Calculated properties

Nb5Ta4 (P-3m1); r²SCAN; lowest zone-center optical phonon frequency (negative if imaginary): 55.52 cm^-1
Ti3Cu4 (I4/mmm); SevenNet-l3i5 (machine-learned potential); enthalpy of formation: -0.15 eV/atom; vs observed: formation enthalpy -68 kJ/mol (calorimetry)
AuIrS4 (P2/m); PET-MAD-S 1.6 (machine-learned potential); bulk elastic modulus: 63 GPa
melilite-type MnSr2Ge2OS6, ferromagnetic order; AM05; net magnetic moment μ: 0.42 μ_B/atom